DFT results

With r2SCAN, we obtain for CuMnO(SO₄) (space group C2/m) a volume of 11 Å³ per atom.
With r2SCAN+rVV10, we obtain for BiAuSe₂ (space group R3̄m) a volume of 24 Å³ per atom.
Calculations on NaLiP₂O₆ (space group P1) with HSE06 yield a volume of 14 Å³ per atom.
Calculations on P₂OSF₄ (space group P2₁/m) with r2SCAN+rVV10 yield a volume of 17 Å³ per atom.
With PBE, we obtain for K₅Te₃ (space group I4/m) a volume of 39 Å³ per atom. Measurements on it find a volume of 38.71 Å³/atom (diffraction).
With r2SCAN, we obtain for LiCr2As2 (space group P-4m2) a volume of 20 Å³ per atom.
With r2SCANh, we obtain for LuHfSbO₆ (space group P2) a volume of 12 Å³ per atom.
With HSE06+D3, we obtain for HfGeO₄ (space group I4₁/a) a volume of 10 Å³ per atom. As measured, it has a volume of 10.34 Å³/atom (diffraction).
With r2SCAN+rVV10, we obtain for MoO3 (space group Pm-3m) (no spin) a volume of 14 Å³ per atom. Experiment gives MoO3 (Pnma) a volume of 12.69 Å³/atom (diffraction).
With r2SCAN, we obtain for Mn₂Cl₃ (space group F4̄3m) a volume of 27 Å³ per atom.
With r2SCAN+rVV10, we obtain for Cu₂SnBr₆ (space group R3̄) a volume of 27 Å³ per atom.
Calculations on Co₃Ni (space group P6₃/mmc) with r2SCAN yield a volume of 11 Å³ per atom.
With r2SCAN, we obtain for K2TiS3 (space group C2/m) a volume of 24 Å³ per atom.
With r2SCAN, we obtain for UHf4N5 (space group I4/m) a volume of 12 Å³ per atom.
With r2SCAN, we obtain for Hf4NiSi4 (space group C2/m) a volume of 16 Å³ per atom.
Calculations on ScGeBO₅ (space group C2/c) with r2SCAN yield a volume of 9 Å³ per atom.
With r2SCAN, we obtain for Zr₂Be₂S (space group P6̄m2) a volume of 15 Å³ per atom.
With rev-vdW-DF2, we obtain for tetradymite (Bi₂Te₂S) a volume of 32 Å³ per atom. When it is measured, the volume is 32.48 Å³/atom (diffraction).
Calculations on NaLaMgTeO6 (space group P21/m) with r2SCAN yield a volume of 12 Å³ per atom.
With PBE, we obtain for Ta₄OsSi (space group P4/mcc) (no spin) a volume of 17 Å³ per atom.
With r2SCAN, we obtain for Cs₂Zn₃N₂S (space group P1̄) a volume of 25 Å³ per atom.
Calculations on Sc₂BrCl₂ (space group C2/m) with r2SCAN+rVV10 yield a volume of 23 Å³ per atom.
With r2SCAN+U, we obtain for LiCaVO₄ (space group I2₁2₁2₁) a volume of 12 Å³ per atom.
With PBE, we obtain for K₂NaAlP₂ (space group Ibam) a volume of 26 Å³ per atom.
Calculations on LuScN2 (space group R-3m) with r2SCAN yield a volume of 12 Å³ per atom.
Calculations on Sr₂MnSbO₆ (space group C2/m) with r2SCAN+U yield a volume of 13 Å³ per atom.
Calculations on Ag₄MgSnTe₄ (space group P4mm) with HSEsol yield a volume of 24 Å³ per atom.
Calculations on Li₇N₂I (space group Fd3̄m) with r2SCAN yield a volume of 13 Å³ per atom.
With PBE, we obtain for double perovskite Ca₂MgWO₆ a volume of 12 Å³ per atom. In experiments on it, the volume is 11.60 Å³/atom (293 K, diffraction).
With r2SCAN, we obtain for Li₂AuSn₂ (space group I4₁/amd) a volume of 21 Å³ per atom.
With r2SCAN, we obtain for Li₃LuP₂ (space group P3̄m1) a volume of 15 Å³ per atom.
Calculations on Mo₃P (space group I4̄2m) with PBE yield a volume of 15 Å³ per atom. In the lab, Mo3P (I-42m) shows a volume of 14.46 Å³/atom (173 K, diffraction).